HSE06 predicts that Mo$_{2}$VSe$_{2}$Te$_{4}$ (P3m1) (with the lattice vectors of HfMo$_{2}$Se$_{2}$Te$_{4}$) has a largest spin moment on one atom of 1.645 μB. SOGGA11 predicts that TaTiZr$_{4}$N$_{6}$ (Amm2) has a density of states within about 0.4 eV of the Fermi level of 0.339 states/eV per atom. PBEsol gives Li2CdSiS2Se2 (Cc) a calculated band gap of 1.94 eV. PBEsol gives Ru6Cd5P (Immm) a formation energy of 0.24 eV/atom. PBEsol gives Sn$_{2}$Mo$_{3}$Cr$_{3}$ (R$\bar{3}$) an elastic constant C33 of 338.0 GPa, an elastic constant C44 of 116.5 GPa, a Poisson's ratio (Hill average) of 0.299, a longitudinal speed of sound in a polycrystal of 6.161 km/s, a transverse speed of sound in a polycrystal of 3.297 km/s and an elastic Debye temperature of 446.2 K. r2SCAN+rVV10 predicts that vanadyl dichloride (C2/m) (with the lattice vectors of NbOCl$_{2}$) has a largest spin moment on one atom of 1.158 μB. HSE06 gives V3Mo3Sn2 (R-3) a volume of 15.5 Å³/atom. LDA gives Cd$_{2}$CaCs$_{2}$Te$_{4}$ (C2/m) a hole mass (harmonic mean over directions) of 0.467 m_e. r²SCAN gives CoLaGe$_{3}$ (I4mm) ((001) in-plane biaxial strain of -2%) a volume of 18.0 Å³/atom. In experiments on unstrained CoLaGe3 (I4mm), the volume is 18.67 Å³/atom (diffraction). PET-OMat-S (machine-learned potential) predicts that Al$_{7}$Cu$_{2}$Pt$_{5}$ (Cmmm) has a volume of 14.3 Å³/atom. PBEsol gives CaO$_{6}$Br$_{2}$ (C2/c) a bulk modulus of 32 GPa. HSE06 gives ZnPb$_{2}$O$_{2}$Cl$_{2}$ (C2/m) ((001) in-plane biaxial strain of -1.5%) a calculated band gap of 3.60 eV. HISS gives Hg$_{3}$Cd$_{5}$Se$_{6}$Te$_{2}$ (R3m) (ε = +1.5% along [1$\bar{1}$00], all other strain components zero) a calculated smallest direct gap of 0.506 eV, an energy relative to the unstrained cell of 1.678 meV/atom and a uniaxial stress, positive in tension of 1.183 GPa. PBEsol gives NiPdMn$_{2}$Sb$_{2}$ (R3m) ((0001) in-plane biaxial strain of +2%) a strain normal to the (0001) plane of -1.870 %. SOGGA11 gives Cu$_{3}$V (P6$_{3}$/mmc) (remark: not the ground state) a formation energy of 0.19 eV/atom. BEEF-vdW gives RhTa (P2$_{1}$/m) a formation energy of -0.44 eV/atom.